Q: What does PBE+U give for ScCu2InO4 in P-3m1?
A: The volume is 14 Å³ per atom.

Task: estimate the DFT (PBEsol) result for V in Im-3m.
Answer: volume 13 Å³ per atom
When it is measured, the volume is 13.83 Å³/atom (diffraction).

Q: What does r2SCAN meta-GGA give for Ta4VN5 in P-6m2 (under biaxial strain of -0.8% in the (0001) plane)?
A: The volume is 10 Å³ per atom.

Task: estimate the DFT (PBEsol) result for HfZrTa2Si4 in Pmmm.
Answer: volume 16 Å³ per atom

Task: estimate the vdW-DF-C09 result for CdZnO2 in P4/mmm.
Answer: volume 12 Å³ per atom

Task: estimate the DFT (PBE) result for GaSb3N4 in P-43m.
Answer: volume 17 Å³ per atom

Task: estimate the PET-OMat-S (machine-learned potential) result for Pd2Cu3 in P4/mmm.
Answer: volume 13 Å³ per atom

Task: estimate the DFT (PBEsol) result for 10H-SiC in P3m1 (-3.6% uniaxial strain along [0001]).
Answer: volume 10 Å³ per atom
Measurements on unstrained SiC (P3m1) find a volume of 10.34 Å³/atom (diffraction).

Task: estimate the DFT (PBE) result for GeSb2SeTe3 in Imm2 (at 1 GPa).
Answer: volume 31 Å³ per atom

Q: What does DFT (PBEsol) give for MgCuO2 in P-6m2?
A: The volume is 11 Å³ per atom.

Q: What does DFT (PBE) give for rock-salt ZrC in Fm-3m?
A: The volume is 13 Å³ per atom.
As measured, it has a volume of 12.98 Å³/atom (298 K, diffraction).

Task: estimate the DFT (PBEsol) result for defect chalcopyrite CdGa2Te4 (under biaxial strain of -2% in the (100) plane).
Answer: volume 31 Å³ per atom
Experimentally, unstrained CdGa2Te4 (I-4) has a volume of 31.32 Å³/atom (diffraction).

Q: What does GFN1-xTB (tight binding) give for ZrMo3S8 in Pmm2 (under biaxial strain of -1.2% in the (010) plane) (remark: doubtful: it relaxed to a cell whose proportions differ from the given one's by over 8%)?
A: The volume is 18 Å³ per atom.

Q: What does DFT (PBE) give for Ti6GaBSb in P-6?
A: The volume is 16 Å³ per atom.

Q: What does DFT (PBE) give for LuNiAu12 in Fm-3c?
A: The volume is 19 Å³ per atom.

Task: estimate the DFT (PBE) result for SrNi3In3 in Pmmn.
Answer: volume 20 Å³ per atom

Task: estimate the DFT (PBEsol) result for wurtzite MgTe (under biaxial strain of -3.6% in the (0001) plane).
Answer: volume 32 Å³ per atom
Measurements on unstrained MgTe (P63mc) find a volume of 32.42 Å³/atom (diffraction).

Q: What does MACE-MPA-0+D3(BJ) (machine-learned potential) give for paraelectric LiNbO3 in R-3c?
A: The volume is 11 Å³ per atom.
Experimentally, LiNbO3 (R-3c) has a volume of 10.29 Å³/atom (diffraction).

Q: What does Stillinger-Weber (force field) give for Zn2SSe in P3m1?
A: The volume is 21 Å³ per atom.

Task: estimate the DFT (PBEsol) result for Ga7AlP8 in P-4m2 (-1.2% biaxial strain in the (001) plane).
Answer: volume 20 Å³ per atom

Q: What does PBE+D3(BJ) give for Cs2AuInBr6 in Fm-3m (P = 2 GPa)?
A: The volume is 32 Å³ per atom.

Task: estimate the DFT (PBE) result for Li3AuBr4 in I4/mmm.
Answer: volume 23 Å³ per atom

Q: What does MACE-MPA-0 (machine-learned potential) give for LiAlHf2O6 in Pmm2?
A: The volume is 13 Å³ per atom.

Task: estimate the PET-OMAD-S+D3(BJ) (machine-learned potential) result for Al2AsSb in P3m1 (+2% strain applied along the [1-100] axis).
Answer: volume 25 Å³ per atom